Computed values

Ag$_3$GeTe$_4$ in I$\bar{4}$2m / r²SCAN+rVV10 / bulk modulus 49 GPa
YCo in Pm$\bar{3}$m / DFT-r2SCAN / bulk modulus 73 GPa
ullmannite (nickel antimony sulfide) / DFT-r2SCAN / bulk modulus 102 GPa
iron(III) phosphate in Imma / r²SCAN+U / bulk modulus 114 GPa; vs expt.: FePO4 (P3121): bulk modulus = 24.2 GPa (high-pressure neutron powder diffraction)
ScInN$_2$ in P$\bar{4}$m2 / DFT-r2SCAN / bulk modulus 144 GPa
AuCu3-type YbSn$_3$ / DFT-r2SCAN / bulk modulus 55 GPa
Cr$_2$Nb$_2$O$_{11}$ in R$\bar{3}$m / r²SCAN+U / bulk modulus 38 GPa
ZrTiN$_2$ in R$\bar{3}$m / DFT-r2SCAN / bulk modulus 270 GPa
tetragonal PrPd2O4 (praseodymium palladium oxide) in I4_1/a, no. 88 / DFT-PBEsol / bulk modulus 164 GPa
PrMgSn in I4/mmm / DFT-r2SCAN / bulk modulus 56 GPa
Ca$_4$MgPb$_3$ in Im$\bar{3}$m / DFT-r2SCAN / bulk modulus 34 GPa
BaH(OH) in Pnma / DFT-r2SCAN / bulk modulus 42 GPa
gadolinium orthoferrite (GdFeO3) / r²SCAN+U / bulk modulus 191 GPa; vs expt.: bulk modulus = 182.9 GPa (orthorhombic perovskite, single crystal, high-pressure single-crystal X-ray diffraction)
TmMg$_3$Au$_2$ in P$\bar{6}$2m / DFT-r2SCAN / bulk modulus 73 GPa
ReNi$_7$ in Fm$\bar{3}$m / DFT-r2SCAN / bulk modulus 240 GPa
Li$_2$Sr$_2$Ge$_3$ in Cmcm / DFT-PBEsol / bulk modulus 40 GPa